brannerite-type ZnV2O6 in C2/m
functional: NEVPT2
energy of Ni²⁺'s ³T2 band: 0.97 eV
energy of Ni²⁺'s ³T1(F) band: 1.68 eV
energy of Ni²⁺'s ³T1(P) band: 3.31 eV

Co1 Hf10 Sb5 in I422
functional: r²SCAN
volume: 20.8 Å³/atom

Co1 Ge1 in P-62m
functional: r²SCAN
volume: 13.5 Å³/atom

Al1 Ga1 Ni8 in Amm2
functional: r²SCAN
bulk modulus: 204 GPa

Hg4CdTeS4 in I-4
functional: r2SCAN+rVV10
shear modulus: 14 GPa
Young's modulus: 38 GPa

ErMgAg in P-62m, (21-30) surface
functional: r²SCAN
surface energy: 1.13 J/m2

O6 Pb1 Sb2 in P-31m
functional: HSE
calculated least direct gap: 3.73 eV
calculated band gap with spin-orbit coupling: 3.19 eV
measured: optical gap 3.54 eV (taking the edge as indirect, at an unstated temperature, by diffuse reflectance, on a powder)

VMn2Au in P4/mmm
functional: r²SCAN
volume: 15.2 Å³/atom

Hf1 I1 N1 in R-3m
functional: r²SCAN
bulk modulus: 38 GPa

Hf15 O32 W1 in P1
functional: r²SCAN
density: 10.16 g/cm³
energy above competing phases: 24 meV/atom
cohesive energy: 7.72 eV/atom

As4 Hg3 I2 O12(001) surface in C2/m
functional: r2SCAN+rVV10
ionization energy: 6.86 eV

Au1 Pd3 S4 in Pmmm
functional: r²SCAN
shear modulus: 17 GPa
Young's modulus: 47 GPa

Mg6 Rh1 in Cmcm
functional: r²SCAN
density: 2.92 g/cm³
energy above competing phases: 39 meV/atom
cohesive energy: 2.44 eV/atom
states at Fermi level: 0.43 per eV per atom

Hf2 Li6 N8 Sr1 Zr2 in R-3m, neutral missing N atom (VN), nitrogen chemical potential at its upper limit
functional: r²SCAN
formation energy: 3.76 eV

forsterite (Mg$_2$SiO$_4$), (100) face
functional: r²SCAN
surface energy: 1.20 J/m2

Be1 Bi2 S4 in P2$_1$/c
functional: r²SCAN
volume: 24.3 Å³/atom

Al3 In5 N10 Sn1 Zn1 in P1
functional: r²SCAN
bulk modulus: 161 GPa

Hg1 O14 Pb3 Ru4 in R-3m
functional: r²SCAN
largest atomic moment: 1.10 μB
magnetisation: 0.00 T
size of the spin polarisation at Fermi level: 0.00 %
lead of parallel spins over the best other order: -62 meV per magnetic atom

LaTaO4 in P21
functional: HSEsol
electronic permittivity: 4.43
lowest optical vibration at Γ: 57 cm⁻¹
highest vibration at Γ, with the longitudinal shift: 912 cm⁻¹
mean frequency of the polar vibrations: 123 cm⁻¹
measured: LaTaO4 (monoclinic P21/c): electronic permittivity 4.63 (ceramic, 300 K, infrared reflectivity fit)

O6 Ta2 Ti1 in P4$_2$/mnm
functional: r²SCAN
formation energy: -3.04 eV/atom

Ga7 Ge1 O28 Si7 Tc1 in P1
functional: r²SCAN
remark: the magnetic order is undecided
net magnetic moment: 0.09 μB/atom

Nb2GeB2 in Pmmn, (001) surface
functional: r²SCAN
remark: on (001), next to Ge
barrier to splitting gaseous H2O in r2SCAN: 1.02 eV
barrier to splitting adsorbed H2O in r2SCAN: 1.14 eV
transition-state energy for splitting H2O in r2SCAN: 1.02 eV
energy of H2O's fragments side by side in r2SCAN: 0.18 eV

C4 Hg2 Ta3 Zr2(0001) surface in P-3m1
functional: GGA-PBEsol
surface energy: 0.93 J/m2

N8 Sc2 Zr5 in R-3m
functional: r²SCAN
formation energy: -1.86 eV/atom

Ni2 Pt1 in Cmcm
functional: r²SCAN
formation energy: -0.10 eV/atom

Sc2MgC in P63/mmc
functional: r²SCAN
remark: the magnetic order is undecided
largest atomic moment: 0.21 μB
magnetisation: 0.04 T
size of the spin polarisation at Fermi level: 9 %
lead of parallel spins over the best other order: 0.0 meV per magnetic atom

Be6 Cs1 P15 Si9 in Cmcm
functional: r2SCAN+rVV10
formation energy: -0.42 eV/atom

Ag2 Al2 Ni1 Pd2(001) surface in I4/mmm
functional: the study of adsorption in HSE06 (starting from r2SCAN's structures)
adsorption energy of O by HSE06: 2.63 eV

CeAl4 in Imma
functional: r²SCAN
shear modulus: 52 GPa
Young's modulus: 125 GPa

Hg3 Na16 Te8(301) surface in I4/mmm
functional: r2SCAN+rVV10
surface energy: 0.34 J/m2

O6 Pb1 Ti2 in C2/m
functional: HSE
calculated band gap: 2.27 eV

Au7 In3 Pd8 in Amm2
functional: HSE
calculated band gap: 0.00 eV